Simulation summary

rVV10 predicts that InGa2P3 (I-4m2) (-3.6% uniaxial strain along [100]) has a hole effective mass (harmonic mean over directions) of 0.178 mₑ. PBE predicts that a 2D sheet of SnPtS2Se2 (biaxial strain ε∥ = +2.4%) (remark: doubtful: the result may have an error that comes from the set-up or the analysis) has a CBM effective mass of 0.51 mₑ. HSE06@PBE predicts that AlN (F-43m) has a calculated Eg of 4.6 eV. In experiments on it, the band gap is 5.34 eV (zincblende). PET-OMat-S (machine-learned potential) predicts that rhombohedral GaIn6P7 (R3m) (-2.4% equibiaxial strain in (0001)) has an energy relative to the unstrained structure of 12.39 meV/atom and an average in-plane stress (σxx + σyy)/2 (tensile > 0) of -3.356 GPa. r2SCAN gives HfSi5N8 (R-3m) (on the lattice of GeSi5N8) (remark: without LO-TO splitting) a highest-frequency Γ mode without LO–TO splitting of 1039 cm^-1. PBE predicts that orthorhombic NbW (Cmmm) (at 9 GPa) has an a-axis lattice constant of 3.191 Å, a lattice parameter b of 4.501 Å, a c lattice constant of 4.549 Å, a theoretical density of 14.06 g/cm^3, an avg. NN distance rNN of 2.759 Å and a shortest Nb nearest-neighbour distance of 2.759 Å. LAK gives CdFeO2 (P4/mmm) an electronic DOS in a window of about ±0.2 eV centered on the Fermi energy of 0.247 states/eV per atom, an average Fermi velocity of 4.031 10⁵ m/s, a spin polarization near the Fermi level of -53.48 % and a largest on-site spin moment of 3.588 μ_B. r²SCAN+D3(BJ) predicts that tetragonal Bi2CuO4 (I4/mmm) (remark: doubtful) has an electronic DOS in a window of about ±0.2 eV centered on the Fermi energy of 0.141 states/eV per atom. PET-OMat-S (machine-learned potential) predicts that tetragonal ordered Zn0.5Cd0.5Te (P-4m2) (+3.6% equibiaxial strain in (001)) has a mean atomic volume of 34 Å³ per atom. PBE predicts that orthorhombic PbSrZr2O6 (Amm2) (remark: doubtful) has a hole effective mass (harmonic mean over directions) of 1.579 mₑ. SevenNet-l3i5 (machine-learned potential) gives trigonal Te (P3221) a mean atomic volume of 35 Å³ per atom. When it is measured, the volume is 34.00 Å³/atom (diffraction). PBEsol predicts that tetragonal In2O2Te (I4/mmm) has an electronic DOS in a window of about ±0.2 eV centered on the Fermi energy of 0.212 states/eV per atom. PBEsol predicts that monoclinic Al2NbSbO8 (Cm) has a polycrystalline shear modulus in the Voigt-Reuss-Hill approximation of 75.56 GPa, a polycrystalline Young's modulus (Hill) of 198.6 GPa, a νH of 0.314, a longitudinal wave velocity of the polycrystalline aggregate of 7.750 km/s and a S-wave velocity of the polycrystalline material of 4.032 km/s. PBE predicts that orthorhombic ordered Hf0.5Zr0.25Ti0.25N (Pmm2) (+2% biaxial (001) strain at constant perpendicular cell length) has an electronic DOS in a window of about ±0.2 eV centered on the Fermi energy of 0.379 states/eV per atom, an energy relative to the unstrained structure of 16.39 meV/atom and an average in-plane stress (σxx + σyy)/2 (tensile > 0) of 11.24 GPa. r²SCAN+rVV10+SOC predicts that TaN (I41md) (remark: doubtful: it includes the strain energy of another functional's geometry) has a ΔEf of -1.4 eV atom⁻¹. In experiments on TaN (phase not stated), the formation enthalpy is -58.2 kcal/mol (298 K). PW91 gives tetragonal ordered Hf0.5Zr0.5O2 (P-4m2) a CBM effective mass of 0.86 mₑ. PW91 predicts that cubic ordered LuSe0.75S0.25 (Pm-3m) has a ΔEf of -1.6 eV atom⁻¹. LDA predicts that orthorhombic In4BP4As (Imm2) has a ΔEf of 0.0 eV atom⁻¹. PBE predicts that tetragonal TaHfN (P4/nmm) has a theoretical density of 14.13 g/cm^3, an avg. NN distance rNN of 2.215 Å, an a-axis lattice constant of 3.114 Å, a c lattice constant of 9.049 Å and a Hf-site bond distance averaged over the first neighbor shell of 2.237 Å. PBEsol predicts that Mg3VO4 (Pm-3m) has a largest on-site spin moment of 1.997 μ_B. PET-OMat-S (machine-learned potential) gives hexagonal GeO2 (P63/mmc) a mean atomic volume of 21 Å³ per atom. In experiments on GeO2 (P42/mnm), the volume is 9.23 Å³/atom (diffraction). PBE predicts that Li2FeTe2 (P-4m2) (spins alternating (110) planes) has a magnetization M of 0.0 Bohr magnetons per atom. r2SCAN gives orthorhombic RbScHf2O6 (Amm2) (at 7.5 GPa) (remark: doubtful) a CBM effective mass of 2.13 mₑ. PBE gives In3ScO6 (R-3) (R-3 order with 50% unlike pairs) (remark: doubtful) a hole effective mass (harmonic mean over directions) of 1.899 mₑ.